Compound	Space group	System	Method	Calculated band gap [eV]	experiment
trigonal ordered ZrS0.5SeTe0.5	P3m1	uniaxially strained by -1% along [1-100]	PBE+D3(BJ)	0.00	-
CsRbCl2	P4/mmm	+2% biaxial strain in the (001) plane, other dimensions held	r²SCAN	5.30	-
triclinic Pb5SnS4Se2	P1	biaxial ε_∥ = +1%, (001) plane	B3LYP	1.13	-
cubic ordered CdTe0.75Se0.25	P-43m	biaxial ε_∥ = +0.5%, (111) plane	HSE06	1.00	-
trigonal SnReS3Se	P3m1	uniaxial ε_[0001] = +2.4%, ε_⊥ = 0	LDA	0.00	-
monoclinic Mo3Co3SnGeSi2	Pm	-	PBEsol	0.00	-
cubic ordered Hf0.25Zr0.75O2	Pm-3m	-	RPBE	3.43	-
matlockite (PbFCl)	-	biaxial ε_∥ = +1.5%, (001) plane	HSE06@PBE	4.51	unstrained PbFCl (P4/nmm): band gap 5.2 eV (single crystal, reflection spectroscopy)
tetragonal Ca2PbHf3O9	P4/mmm	-	HSE06@PBE	4.21	-
NaLiTa2O6	R3	-	vdW-DF	3.34	-
orthorhombic BaPbZr2O6	Pmm2	-	PBEsol	3.31	-
Cd2SnSiO6	R3	-2.4% biaxial strain in the (10-10) plane	HSE06@PBE	3.36	-